crystal	space group	case	observed	functional	remark	result
WMoSTe3	P3m1	applied [11-20]–[0001] shear of +3.6%	-	rVV10	-	mean distance to the nearest neighbour 2.661 Å; shortest distance from Te to its first shell of neighbours 2.740 Å; longest distance from Te to its first shell of neighbours 2.770 Å
willemite-II trisilicon tetranitride	-	-1% (001) biaxial strain	unstrained Si3N4 (P63/m): volume 10.39 Å³/atom (200 K, diffraction)	PBEsol	-	volume 9.5 Å³/atom
ZrSiC2	P63mc	-	-	GW (G₀W₀@PBE)	-	theoretical band gap 1.11 eV
FeCo3GeSi3	R3	-	-	PBE	-	net moment 0.13 μB/atom
trigonal elemental selenium	-	pressurized to 1 GPa	Se (P3221) at ambient pressure: smallest direct gap 1.95 eV (at an unstated temperature)	r²SCAN	-	theoretical smallest direct gap 0.573 eV
vanadium aluminum oxide VAl3O6	Pc	-	-	r²SCAN	-	net moment 0.20 μB/atom
aluminium phosphide (AlP)	P63/mmc	-	-	LDA	without LO-TO splitting	top optical phonon 545 cm-1
HfO2	Pca21	+1.6% uniaxial strain along [010], other dimensions held	-	SCAN	-	mean electron mass 1.84 m_e
CoNiGe2	P21	-	-	PBEsol	-	volume 12.2 Å³/atom
Fe-Co-Ni compound Fe2CoNi	P4/mmm	-	-	MEAM (force field)	-	lowest optical phonon at the zone centre (negative if imaginary) 197.1 cm⁻¹
Ta2S5	Pmmn	-	-	PBEsol	-	bulk modulus 21 GPa
CaCu2O2	I41/amd	at 5 GPa	-	PET-MAD-S 1.6+D3(BJ) (machine-learned potential)	-	volume 12.1 Å³/atom
zirconium tin oxide ZrSnO4	P-4m2	-	-	PBEsol	-	volume 11.4 Å³/atom
GeGa2Te4	R-3m	-	-	r²SCAN+rVV10	-	density of states within about 0.2 eV of the Fermi level 0.350 states/eV per atom
gallium aluminum nitride Ga5AlN6	R3	-	-	PBE+D4	-	hole mass (harmonic mean over directions) 0.448 m_e
strontium hafnium zirconium oxide Sr2HfZrO6	P4/mbm	-1.2% (001) biaxial strain	-	PBE	-	energy relative to the unstrained cell 3.922 meV/atom; mean in-plane stress, positive in tension -3.541 GPa
barium sodium silicide BaNaSi4	P2/m	-	-	PET-OMAD-S (machine-learned potential)	-	lowest optical phonon at the zone centre (negative if imaginary) 92.18 cm⁻¹
Ti2CN	R-3m	+1% (0001) biaxial strain	-	PET-OMAD-S (machine-learned potential)	-	volume 9.7 Å³/atom
Au-Ag compound AuAg	R-3m	-	-	PBE	-	volume 18.0 Å³/atom
La-Au compound LaAu	Cmcm	-	-	PBEsol	-	density of states within about 0.2 eV of the Fermi level 0.724 states/eV per atom; mean Fermi velocity 4.409 10⁵ m/s; Drude plasma energy (mean over directions) 4.039 eV; resistivity times mean free path, ρλ (mean over directions) 16.42 10⁻¹⁶ Ω m²
Pd6AlBBi	P-6	under uniaxial strain of -3.6% in the [0001] direction	-	revTPSS	-	density of states within about 0.2 eV of the Fermi level 0.322 states/eV per atom
WMoS4	-	sheet, +2% uniaxial strain in its plane, at right angles to a shortest lattice vector	-	Stillinger-Weber (force field)	-	lowest optical phonon at the zone centre (negative if imaginary) 139.9 cm⁻¹
Al-In compound AlIn	P4/mmm	+4.5% [001] uniaxial strain, lateral dimensions fixed	-	PBE	-	lowest optical phonon at the zone centre (negative if imaginary) 82.29 cm⁻¹
BaY2CuO5	Immm	-	-	r²SCAN	doubtful	density of states within about 0.2 eV of the Fermi level 0.095 states/eV per atom